r2SCAN+rVV10 gives Sb2Se5W in C2 a computed smallest direct gap of 0.50 eV. r2SCAN+U predicts that BiWO4 in C2/m has a maximum on-site magnetic moment of 0.41 μB, a Js of 0.00 T, a Fermi-level spin polarization magnitude of 0.00 % and a lowest energy among non-FM spin configurations, referenced to FM of -59 meV per magnetic atom. the RPA on the volume (on r2SCAN's orbitals) gives AcAl4La3O12 in I4/mmm a RPA atomic volume of 11.03 Å³ per atom. Measurements on Pd3Te2 (Rh3Te2 type, Cmcm) find a density of 9.87 g/cm³ (X-ray density, X-ray diffraction). r2SCAN+rVV10 gives Pd3Te2 in R32 a density of 9.02 g/cm^3, an E_coh per atom of 4.06 eV per atom and a DOS at EF of 0.334 per eV per atom. r²SCAN predicts that Mn2Pd in Cmmm has a density of 8.10 g/cm^3, an E_compound − E_competing phases of 8 meV atom⁻¹, an E_coh per atom of 3.87 eV per atom and a DOS at EF of 0.43 per eV per atom. r²SCAN gives CoFeGa2 in P4/mmm (remark: the magnetic order is undecided) a net magnetization of 0.00 μB/atom. r2SCAN+rVV10 predicts that CrO5Ru in P21/c has a volume of 10.0 Å³ per atom. r²SCAN predicts that Ag2Ca2O5Si in P4/nbm has a formation energy from the elements of -2.09 eV per atom. r2SCAN+rVV10 gives In3S6Sc in I41/amd a formation energy from the elements of -1.11 eV per atom. r²SCAN predicts that Al2B6Sc in P6/mmm has a volume of 8.9 Å³ per atom. a photovoltaic cell's simulation (drift-diffusion, with HSE06's gap and AMSET on r2SCAN's bands) predicts that S7Te in P21/c (light: 450, lifetime: 1, gap: HSE06, bands: semilocal) has a PCE under a 450 nm laser of 54.2 %, a PV cell open circuit voltage under laser light (λ = 450 nm) of 1.95 V, a zero-bias spectral responsivity (SR) at a laser wavelength of 450 nm of 349 mA/W and a FF (laser, λ = 450 nm) of 80 %. As measured, BiKO2 (C2/c) has a volume of 18.92 Å³/atom (diffraction). optB86b-vdW gives BiKO2 in Fdd2 a volume of 18.5 Å³ per atom. r²SCAN gives the (112) surface plane of BrCl10Cs4ISb2 in Cmmm (terminated at a different atomic plane) a surface formation energy of 0.16 J m⁻². r²SCAN predicts that N2SeTi2 in P63/mmc has a shear modulus μ of 66 GPa and a Young's modulus E of 174 GPa. r2SCAN+U+rVV10 predicts that CoO4Sn in P2/m has a formation energy from the elements of -1.39 eV per atom. r2SCAN+rVV10 predicts that PtWSe4 in P3m1 has a net magnetization of 0.00 μB/atom.